HSE03+SOC run on rhombohedral TaTe₂ [R3m], 2D sheet, 3 layers finished: electronic density of states near the Fermi level (within about 0.2 eV) = 0.576 states/eV per atom
DFT (PBEsol) run on orthorhombic PdKH(100) slab [Cmcm], 10.9 Å film finished: EA = 2.41 eV
BEEF-vdW run on trigonal VMo₂WTe₈ [P3m1], neutral Mo-site vacancy (v(Mo)) (site 1 of 2), 36-atom cell finished: maximum spin magnetic moment on a single atom = 1.003 μ_B
hybrid DFT (HSE06) run on hexagonal Ru₆MgAs₄ [P6̄m2], Fe substitutional on Ru (Fe(Ru)) (4-fold site), 1 in 18 finished: substitution energy E_sub = 1.81 eV
DFT (r2SCAN) run on Sn7Ge3Si4 [Cm], Bi substituting for Sn (site 3 of 7), 1 in 21 finished: a-axis lattice constant = 7.433 Å, b = 4.286 Å, cell length c = 24.93 Å, average distance from the impurity site to the 4 nearest atoms = 2.833 Å, atomic volume change ΔΩ/Ω0 = 0.873 %
PET-OMat-S (machine-learned potential) run on Zr2CoNiSb2 [Fdd2], Rh substituting for Co, 1 in 4 finished: substitution energy E_sub = -0.52 eV
hybrid DFT (HSE06) run on CuGeO₃, Cr substitutional on Cu (Cr(Cu)) in a sheet, 1 in 6 (remark: doubtful) finished: ionisation energy = 5.36 eV
RS-DDH run on monoclinic MgB₇ [C2/m] finished: computed widest band gap in the vicinity of the Fermi level = 2.146 eV, computed HOMO-LUMO gap = 2.146 eV; vs experiment: MgB7 (Imma): band gap = 1.9 eV (single crystal, UV-vis spectroscopy)